{"formula": "ordered Cd₀.₅Hg₀.₅O", "sg": "I-42d", "xc": "DFT (PBEsol)", "V/N [Å³/atom]": 17.0, "lab value": "Cd0.5Hg0.5O (C2/m): volume 15.04 Å³/atom (diffraction)"}
{"formula": "Hf₃TaAu₈", "sg": "Immm", "xc": "DFT (PBEsol)", "V/N [Å³/atom]": 17.5}
{"formula": "SrPdSn₄", "sg": "Cmcm", "xc": "DFT (PBEsol)", "V/N [Å³/atom]": 25.2}
{"formula": "delafossite copper indium oxide", "xc": "HSE06 hybrid DFT", "V/N [Å³/atom]": 13.7, "lab value": "volume 13.60 Å³/atom (diffraction)"}
{"formula": "CoNi", "sg": "Pmma", "case": "20 GPa", "xc": "DFT-LDA", "V/N [Å³/atom]": 9.4}
{"formula": "ordered ScSe₀.₂S₀.₈", "sg": "R-3m", "xc": "r2SCAN+D3(BJ)-ATM", "V/N [Å³/atom]": 17.9}
{"formula": "AgCu2SbS4", "sg": "I-42m", "xc": "N12", "V/N [Å³/atom]": 20.4}
{"formula": "In₂GaBP₄", "sg": "P1", "xc": "PET-OMat-S+D3(BJ) (machine-learned potential)", "V/N [Å³/atom]": 20.0}
{"formula": "Ni₅GaP", "sg": "P4/mmm", "case": "biaxially strained by +2% in the (100) plane", "xc": "HSE03", "V/N [Å³/atom]": 11.5}
{"formula": "ordered HfVSi₀.₅Ge₀.₅", "sg": "Cmmm", "xc": "DFT (PBEsol)", "V/N [Å³/atom]": 15.8}
{"formula": "In₄NAsSb₂", "sg": "P3m1", "xc": "PET-OMat-S (machine-learned potential)", "V/N [Å³/atom]": 29.4}
{"formula": "CH₇P₇O₄", "sg": "Pc", "case": "3 GPa", "xc": "PET-OMat-S+D3(BJ) (machine-learned potential)", "V/N [Å³/atom]": 12.0}
{"formula": "ZrPd₅Ga", "sg": "P4/mmm", "case": "-1% strain applied along the [001] axis", "xc": "HISS", "V/N [Å³/atom]": 15.9}
{"formula": "Co3Pt4Cu5", "sg": "P3m1", "case": "+1.5% uniaxial strain along [11-20]", "xc": "DFT (PBEsol)", "V/N [Å³/atom]": 12.8}
{"formula": "Pb8S3Se4Te", "sg": "P4/mmm", "xc": "r2SCAN meta-GGA", "V/N [Å³/atom]": 29.2}
{"formula": "W₂CoNiAl₄", "sg": "P4mm", "xc": "r2SCAN meta-GGA", "V/N [Å³/atom]": 13.4}